Computed values

* monoclinic In4Ga2P3Sb2As (space group Cm, #8): MACE-MPA-0 (machine-learned potential) longitudinal speed of sound in a polycrystal 4.171 km/s, transverse speed of sound in a polycrystal 2.207 km/s, elastic Debye temperature 242.2 K
* AlIn3N4 (space group P-43m): GGA-PBE longitudinal speed of sound in a polycrystal 6.056 km/s, transverse speed of sound in a polycrystal 3.252 km/s, elastic Debye temperature 443.0 K
* Zn4Te2SeS (space group P-42m): GGA-PBEsol longitudinal speed of sound in a polycrystal 4.218 km/s, transverse speed of sound in a polycrystal 2.248 km/s, elastic Debye temperature 258.4 K
* SnS2 (space group Fd-3m): PBE+D3(BJ) longitudinal speed of sound in a polycrystal 4.278 km/s, transverse speed of sound in a polycrystal 2.548 km/s, elastic Debye temperature 293.1 K
* sphalerite-type CdSe: PET-OMAD-S (machine-learned potential) longitudinal speed of sound in a polycrystal 3.539 km/s, transverse speed of sound in a polycrystal 1.611 km/s, elastic Debye temperature 177.7 K; vs experiment: CdSe (P63mc): longitudinal speed of sound 3.86 km/s (single crystal, 300 K, piezoelectrically active mode), transverse speed of sound 1.54 km/s (single crystal, 300 K, piezoelectrically active shear mode), Debye temperature 181.7 K (at 0 K)
* fcc Ca: MACE-MPA-0 (machine-learned potential) longitudinal speed of sound in a polycrystal 3.996 km/s, transverse speed of sound in a polycrystal 2.044 km/s, elastic Debye temperature 195.1 K; vs experiment: longitudinal speed of sound 4180 m/s (α (Cu type, fcc)), transverse speed of sound 2210 m/s (fcc (A1), 348 K), Debye temperature 229 K (calorimetric, limit T to 0 K)
* cubic perovskite MgRbF3 (space group Pm-3m, #221): PET-MAD-S 1.6+D3(BJ) (machine-learned potential) longitudinal speed of sound in a polycrystal 5.909 km/s, transverse speed of sound in a polycrystal 3.530 km/s, elastic Debye temperature 492.7 K
* monoclinic ordered In0.5Al0.5P0.5Sb0.125As0.375 (space group Cm, #8): SevenNet-l3i5 (machine-learned potential) longitudinal speed of sound in a polycrystal 4.831 km/s, transverse speed of sound in a polycrystal 2.689 km/s, elastic Debye temperature 302.1 K
* monoclinic ordered In0.25Ga0.25Al0.5Sb0.5As0.5 (space group Pm, #6): PET-OMat-S (machine-learned potential) longitudinal speed of sound in a polycrystal 4.377 km/s, transverse speed of sound in a polycrystal 2.498 km/s, elastic Debye temperature 271.3 K
* monoclinic ordered Al0.75Ga0.25As0.5Sb0.5 (space group Pm, #6): PET-MAD-S 1.6 (machine-learned potential) longitudinal speed of sound in a polycrystal 4.865 km/s, transverse speed of sound in a polycrystal 2.769 km/s, elastic Debye temperature 309.1 K
* triclinic Ga7As2P2Sb3 (space group P1, #1): GGA-PBE longitudinal speed of sound in a polycrystal 4.603 km/s, transverse speed of sound in a polycrystal 2.720 km/s, elastic Debye temperature 305.8 K
* tetragonal ordered Si0.5Ge2.5N4 (space group I-4, #82): GGA-PBE longitudinal speed of sound in a polycrystal 7.970 km/s, transverse speed of sound in a polycrystal 4.496 km/s, elastic Debye temperature 663.5 K
* cubic Li2O (space group Fm-3m, #225): GGA-PBEsol longitudinal speed of sound in a polycrystal 9.348 km/s, transverse speed of sound in a polycrystal 5.894 km/s, elastic Debye temperature 964.1 K
* cubic ordered Sn0.875Ge0.125 (space group P-43m, #215): GGA-PBE longitudinal speed of sound in a polycrystal 3.522 km/s, transverse speed of sound in a polycrystal 2.001 km/s, elastic Debye temperature 202.3 K
* zinc-blende InP: DFT-LDA longitudinal speed of sound in a polycrystal 4.898 km/s, transverse speed of sound in a polycrystal 2.648 km/s, elastic Debye temperature 301.4 K; vs experiment: longitudinal speed of sound 5.13 km/s (zincblende, 300 K), transverse speed of sound 3.1 km/s (zincblende, 300 K), Debye temperature 321 K (zincblende, 300 K)
* cubic Rb2PtI6: BLYP longitudinal speed of sound in a polycrystal 2.047 km/s, transverse speed of sound in a polycrystal 1.035 km/s, elastic Debye temperature 98.07 K
* cubic perovskite SrSnO3: RPBE+D3 longitudinal speed of sound in a polycrystal 6.413 km/s, transverse speed of sound in a polycrystal 3.751 km/s, elastic Debye temperature 513.0 K
* cubic MoCoSi (space group F-43m, #216): SevenNet-0 (machine-learned potential) longitudinal speed of sound in a polycrystal 5.483 km/s, transverse speed of sound in a polycrystal 1.851 km/s, elastic Debye temperature 259.6 K
* cubic GaAs: PET-MAD-S 1.6 (machine-learned potential) longitudinal speed of sound in a polycrystal 4.711 km/s, transverse speed of sound in a polycrystal 2.781 km/s, elastic Debye temperature 323.4 K; vs experiment: longitudinal speed of sound 5.09 km/s (298 K), transverse speed of sound 3.35 km/s (300 K), Debye temperature 344 K (zincblende, 300 K)
* monoclinic In4Ga2As5P (space group Cm, #8): MACE-MPA-0 (machine-learned potential) longitudinal speed of sound in a polycrystal 4.197 km/s, transverse speed of sound in a polycrystal 2.201 km/s, elastic Debye temperature 244.0 K
* monoclinic ordered Ge0.5Sn0.5Si2N4 (space group Pm, #6): PET-OMAD-S (machine-learned potential) longitudinal speed of sound in a polycrystal 8.226 km/s, transverse speed of sound in a polycrystal 4.315 km/s, elastic Debye temperature 632.5 K
* rhombohedral Mg2TiGeO6 (space group R3, #146): GGA-PBEsol longitudinal speed of sound in a polycrystal 8.197 km/s, transverse speed of sound in a polycrystal 4.523 km/s, elastic Debye temperature 696.5 K
* cubic Na3AgLi4S4 (space group P-43m, #215): GGA-PBE longitudinal speed of sound in a polycrystal 4.845 km/s, transverse speed of sound in a polycrystal 2.388 km/s, elastic Debye temperature 297.1 K
* rock-salt AgBr: GFN1-xTB (tight binding) longitudinal speed of sound in a polycrystal 3.341 km/s, transverse speed of sound in a polycrystal 1.322 km/s, elastic Debye temperature 152.2 K; vs experiment: longitudinal speed of sound 3.06 km/s (low temperature, LA phonon velocity near zone centre), Debye temperature 140 K (calorimetric, fit at T near theta/2)
* rock-salt PbSe (space group Fm-3m): PET-MAD-S 1.6 (machine-learned potential) longitudinal speed of sound in a polycrystal 3.088 km/s, transverse speed of sound in a polycrystal 1.651 km/s, elastic Debye temperature 177.5 K; vs experiment: longitudinal speed of sound 3200 m/s (300 K, ultrasonic pulse-echo), transverse speed of sound 1760 m/s (NaCl type), Debye temperature 153 K (rock salt, ceramic, calorimetric, low-temperature heat capacity)
* orthorhombic ordered Ba0.5Sr0.5FCl (space group Imma, #74): GGA-PBE longitudinal speed of sound in a polycrystal 4.039 km/s, transverse speed of sound in a polycrystal 2.116 km/s, elastic Debye temperature 250.4 K
* Si5C7 (space group P1): GGA-PBE longitudinal speed of sound in a polycrystal 10.91 km/s, transverse speed of sound in a polycrystal 6.830 km/s, elastic Debye temperature 1063 K
* zinc-blende InAs (space group F-43m, #216): GGA-PBEsol (remark: doubtful: the k-mesh, or the interpolation on it, may be too coarse) longitudinal speed of sound in a polycrystal 3.806 km/s, transverse speed of sound in a polycrystal 1.831 km/s, elastic Debye temperature 201.2 K; vs experiment: longitudinal speed of sound 4.2 km/s, transverse speed of sound 2.35 km/s, Debye temperature 249 K (sphalerite)
* diamond-cubic Ge (space group Fd-3m): revPBE (remark: doubtful) longitudinal speed of sound in a polycrystal 4.688 km/s, transverse speed of sound in a polycrystal 2.793 km/s, elastic Debye temperature 317.1 K; vs experiment: longitudinal speed of sound 5.41 km/s, transverse speed of sound 3.18 km/s (298 K, quasi-isotropic), Debye temperature 374 K (diamond, 300 K)
* rhombohedral Cd2TiSnO6 (space group R3, #146): GGA-PBEsol longitudinal speed of sound in a polycrystal 5.755 km/s, transverse speed of sound in a polycrystal 2.689 km/s, elastic Debye temperature 389.1 K
* Ag4SO (space group P-43m): MACE-MPA-0 (machine-learned potential) longitudinal speed of sound in a polycrystal 3.221 km/s, transverse speed of sound in a polycrystal 0.939 km/s, elastic Debye temperature 112.9 K
* rock-salt ZrN (space group Fm-3m, #225): MACE-MPA-0 (machine-learned potential) longitudinal speed of sound in a polycrystal 7.667 km/s, transverse speed of sound in a polycrystal 4.220 km/s, elastic Debye temperature 607.6 K; vs experiment: Debye temperature 515 K (B1, calorimetric, computed per mole of metal atoms, not per mole of all atoms, low-temperature specific heat)